Task: estimate the PBEsol result for Cu3AsS4 (Pmn2_1).
Answer: calculated maximum gap around the Fermi energy 1.028 eV and calculated ε(lowest unoccupied) − ε(highest occupied) 0.000 eV
Experiment gives it a band gap of 1.24 eV.

Task: estimate the LDA result for Bi-site Pb in Bi2Te3 (R-3m) (12.5% Pb doping).
Answer: calculated maximum gap around the Fermi energy 0.213 eV and calculated ε(lowest unoccupied) − ε(highest occupied) 0.000 eV
Experimentally, undoped Bi2Te3 (R-3m) has a band gap of 0.13 eV (298 K).

Q: What does PBEsol give for Se-site Sb (next to 3 Mo) in ordered W0.5Mo0.5Se2 (P-6m2) (on 1 of 16 sublattice sites)?
A: The calculated maximum gap around the Fermi energy is 0.663 eV and the calculated ε(lowest unoccupied) − ε(highest occupied) is 0.000 eV.
When W0.5Mo0.5Se2 (monolayer, P63/mmc) is measured, the optical gap is 1.57 eV (monolayer, 300 K, photoluminescence).

Task: estimate the r²SCAN result for the neutral O vacancy (site 5 of 6) in ordered Mg0.5Zn0.5O (P3m1) (supercell of 48 atoms).
Answer: calculated maximum gap around the Fermi energy 1.187 eV and calculated ε(lowest unoccupied) − ε(highest occupied) 1.187 eV
Experiment gives Mg0.5Zn0.5O (alloy) a band gap of 4.5 eV (film).

Q: What does HSE06@PBE give for AlGa3In4N8 (P3m1)?
A: The calculated maximum gap around the Fermi energy is 1.160 eV and the calculated ε(lowest unoccupied) − ε(highest occupied) is 1.160 eV.

Q: What does PBE+rVV10L give for the neutral Cu interstitial in ordered In0.5Al0.5N (P3m1) (supercell of 36 atoms)?
A: The calculated maximum gap around the Fermi energy is 0.701 eV and the calculated ε(lowest unoccupied) − ε(highest occupied) is 0.000 eV.
Experiment gives In0.5Al0.5N (alloy, wurtzite, P63mc) an optical gap of 2.56 eV (film, sputtered on sapphire, degenerate n-type 10^20-10^21 cm-3, Burstein-Moss shifted).

Q: What does HSE06@PBE give for InAlGaN3 (P3m1)?
A: The calculated maximum gap around the Fermi energy is 2.585 eV and the calculated ε(lowest unoccupied) − ε(highest occupied) is 2.585 eV.

Q: What does revPBE+D3(BJ) give for neutral interstitial Li in AlLiS2 (P3m1) (supercell of 36 atoms)?
A: The calculated maximum gap around the Fermi energy is 1.775 eV and the calculated ε(lowest unoccupied) − ε(highest occupied) is 0.000 eV.

Q: What does PBE0 give for Se-site Sb in Bi2O2Se (I4/mmm) (on 1 of 5 sublattice sites)?
A: The calculated maximum gap around the Fermi energy is 0.481 eV and the calculated ε(lowest unoccupied) − ε(highest occupied) is 0.000 eV.

Q: What does r²SCAN give for Cd-site Bi in ordered Cd0.5Zn0.5O (P3m1) (on 1 of 9 sublattice sites)?
A: The calculated maximum gap around the Fermi energy is 1.054 eV and the calculated ε(lowest unoccupied) − ε(highest occupied) is 0.000 eV.

Task: estimate the r²SCAN result for Ca2Mn3O8 (C2/m).
Answer: calculated maximum gap around the Fermi energy 1.897 eV and calculated ε(lowest unoccupied) − ε(highest occupied) 1.897 eV

Q: What does HSE06 give for Ag substituting for Mg in Cs2Mg2Br3I3 (P-6m2) (1 in 6)?
A: The calculated maximum gap around the Fermi energy is 3.886 eV, the calculated ε(lowest unoccupied) − ε(highest occupied) is 0.301 eV, the net spin magnetisation per cell is 1 Bohr magnetons and the maximum local spin moment is 0.170 Bohr magnetons.

Q: What does HSE06 give for Cu substituting for Cd in Mg3CdS4 (R3m) (under -1.5% of biaxial strain in the (111) plane, 1 in 4)?
A: The calculated maximum gap around the Fermi energy is 2.561 eV and the maximum local spin moment is 0.535 Bohr magnetons.

Task: estimate the RPBE result for Sc-site Zr (site 2 of 2) in AlScO3 (R3) (on 1 of 8 sublattice sites).
Answer: calculated maximum gap around the Fermi energy 4.479 eV and calculated ε(lowest unoccupied) − ε(highest occupied) 0.000 eV

Task: estimate the r²SCAN result for N substituting for O (next to 3 Mg and 1 Zn) in MgZn2O3 (P3m1) (16.7% N).
Answer: calculated maximum gap around the Fermi energy 0.252 eV and calculated ε(lowest unoccupied) − ε(highest occupied) 0.000 eV
As measured, MgZn2O3 (alloy, P63mc) has a band gap of 3.99 eV (film, optical transmission).

Q: What does HSE06@PBE give for Sn2GeSi3N8 (Imm2)?
A: The calculated maximum gap around the Fermi energy is 2.520 eV and the calculated ε(lowest unoccupied) − ε(highest occupied) is 2.520 eV.

Q: What does LDA give for a neutral B vacancy (next to 6 B) in B6P (R-3m) (28-atom cell)?
A: The calculated maximum gap around the Fermi energy is 0.734 eV and the calculated ε(lowest unoccupied) − ε(highest occupied) is 0.000 eV.
Measurements on undoped B6P (rhombohedral, R-3m) find a band gap of 3.4 eV (298 K, indirect).

Task: estimate the HSE06@PBE result for the neutral Se vacancy (site 1 of 3) in a sheet of PtSn2S3Se3 (supercell of 27 atoms).
Answer: calculated maximum gap around the Fermi energy 1.297 eV and calculated ε(lowest unoccupied) − ε(highest occupied) 1.297 eV

Q: What does r²SCAN give for TiHfPb2O6 (Pm)?
A: The calculated maximum gap around the Fermi energy is 2.722 eV and the calculated ε(lowest unoccupied) − ε(highest occupied) is 2.722 eV.

Task: estimate the HSEsol result for neutral interstitial N in gamma-Si3N4 (Fd-3m) (supercell of 28 atoms).
Answer: calculated maximum gap around the Fermi energy 1.130 eV and calculated ε(lowest unoccupied) − ε(highest occupied) 0.000 eV
Experiment gives undoped Si3N4 (γ, spinel, Fd-3m) a band gap of 5.05 eV.

Task: estimate the PBE0@PBE result for Se-site As in ZnMgSSe (Pmm2) (on 1 of 8 sublattice sites) (remark: doubtful).
Answer: calculated maximum gap around the Fermi energy 1.917 eV

Q: What does PBE+D3(BJ) give for a neutral Ge vacancy (4-fold site) in Ge3Si3N8 (R-3m) (28-atom cell)?
A: The calculated maximum gap around the Fermi energy is 2.179 eV and the calculated ε(lowest unoccupied) − ε(highest occupied) is 0.000 eV.

Q: What does PBEsol give for ZnCd2MgTe4 (I-4)?
A: The calculated maximum gap around the Fermi energy is 1.172 eV and the calculated ε(lowest unoccupied) − ε(highest occupied) is 1.172 eV.

Task: estimate the PBE0@PBE result for the neutral O vacancy in MgO (supercell of 54 atoms).
Answer: calculated maximum gap around the Fermi energy 4.570 eV and calculated ε(lowest unoccupied) − ε(highest occupied) 4.570 eV
When undoped MgO (magnesia, Fm-3m) is measured, the band gap is 7.8 eV.